Computed values

* In$_2$Cu$_2$Se$_3$S [#5]: the study of doping limits (r²SCAN, against HSE06's band edges) E$_C$ − E$_F$ at the n-type doping limit -0.23 eV, Fermi-level limit for hole doping, measured upward from the top of the valence band -0.15 eV, lesser of the p-type doping limit above E$_V$ and the n-type doping limit below E$_C$ -0.23 eV
* RhKRb$_2$Cl$_6$ [#164]: HSEsol theoretical bandgap 3.62 eV
* 9R perovskite barium metasilicate, Li$_{i}$ defect: r²SCAN, against HSE06's band edges donor level below the CBM 1.40 eV, acceptor CTL w.r.t. VBM 3.91 eV, trap depth of the deepest defect level, relative to the nearest band edge 1.40 eV
* Cu$_9$SrSi$_4$ (111) [#140]: r²SCAN surface formation energy 1.51 J/m²
* Ga$_7$InN$_8$ [#216]: r²SCAN crystal density 6.25 g cm⁻³, energy above the lowest-energy combination of other phases 43 meV/atom, cohesive energy 4.33 eV per atom
* Ta$_{16}$C$_8$SbAs$_7$ [#187]: GGA-PBEsol B$_0$ 232 GPa
* In$_3$Zr$_3$Hf$_2$ [#71]: r²SCAN G 47 GPa, elastic modulus (E) 122 GPa
* 1T-palladium ditelluride: rev-vdW-DF2 sliding energy barrier 16.42 meV/Å^2, sliding barrier ΔE$_{slide}$ (larger value if there are two inequivalent gaps) 16.42 meV/Å^2
* Ba2Ta15O32 [R-3], neutral O vacancy, O-rich: r²SCAN formation enthalpy 6.00 eV
* Sr6In2N [Fm-3m], (110) surface: r²SCAN surface formation energy 0.56 J/m²
* Pt$_3$Mg$_2$B [#212], treated as non-magnetic: r²SCAN average volume per atom 14.1 Å3/atom
* fresnoite-type V$_3$Rb$_2$O$_8$: r²SCAN G 22 GPa, elastic modulus (E) 56 GPa
* VAlO$_3$ (11-20) [#161]: r²SCAN surface formation energy 1.75 J/m²
* RhNi$_3$Y$_2$ [#166]: r²SCAN ΔE$_f$ -0.49 eV per atom
* SrSiO3 [P-1]: an estimate of Ce³⁺'s light (r²SCAN+U ΔSCF and a learned potential's force constants) estimated Stokes shift of the Ce³⁺ emission 0.23 eV, estimated spectral width of each of the two luminescence bands of trivalent cerium at room temperature 197 meV
* Au$_2$HgGeTe$_3$S (001) [#8]: r²SCAN+rVV10 (remark: may be polar) surface formation energy 0.59 J/m²
* Ni$_2$CoTa (100) [#38]: r²SCAN surface formation energy 2.54 J/m²
* NbCuCs$_2$S$_4$ [#70]: r²SCAN average volume per atom 31.4 Å3/atom
* AlIn$_3$Sr$_2$ [#156]: r²SCAN B$_0$ 41 GPa
* Ga$_2$CuLiTe$_4$ [#82]: r²SCAN+rVV10 G 20 GPa, elastic modulus (E) 53 GPa
* α′-CoFe (110): RPBE (remark: on (110), O next to Fe, H to Co and Fe) dissociative adsorption barrier of gas-phase H$_2$O (RPBE) 0.59 eV, dissociation barrier of adsorbed H$_2$O (RPBE) 0.78 eV, H$_2$O dissociation TS energy (RPBE) 0.59 eV, dissociative chemisorption energy of H$_2$O with fragments on neighbouring sites at the RPBE level -0.27 eV
* SmZnPO [R-3m]: r²SCAN ΔE$_f$ -2.07 eV per atom
* AlHo$_3$N (210) [#221]: r²SCAN surface formation energy 1.58 J/m²
* Sb$_2$TeSe$_2$ [#166], orbitals: Sb Se Te: r²SCAN+D4 Te p contribution to the monolayer conduction band minimum 0.00 %
* fresnoite (TiBa$_2$Si$_2$O$_8$): r²SCAN (remark: without LO-TO splitting) highest Γ-point phonon frequency 1036 cm⁻¹
* monoclinic strontium metaniobate: G0W0 with the Bethe-Salpeter equation (from r²SCAN) theoretical G0W0+BSE optical gap 4.14 eV, G0W0-BSE energy of the first direct exciton 4.14 eV, theoretical exciton binding energy E$_b$ accounted for in the optical band gap 0.73 eV [lab value: band gap 4.18 eV (powder, UV-vis diffuse reflectance absorption edge)]
* SnInZr [#63]: r²SCAN fully quasi-harmonic mean linear thermal expansivity at room temperature computed with r2SCAN 13.5 ppm/K, proportion of the positive part of the thermal expansion coefficient α at room temperature cancelled by phonons with Grüneisen parameter γ < 0, from the r2SCAN functional 0.00 %
* SnCdF$_6$ [#148]: r²SCAN+rVV10 ΔE$_f$ -2.68 eV per atom
* Pt$_5$S$_4$ [#14]: RPBE RPBE-calculated adsorption energy E$_{ads}$ for CO -0.85 eV
* MgY$_3$ (30-31) [#194]: r²SCAN work function φ 3.32 eV
* Mo$_5$GdO$_8$ [#14]: r²SCAN crystal density 7.99 g cm⁻³, energy above the lowest-energy combination of other phases -18 meV/atom, cohesive energy 6.11 eV per atom
* bcc magnesium (001): r²SCAN surface formation energy 0.80 J/m² [lab value: Mg (P63/mmc): mean surface energy 0.79 J/m²]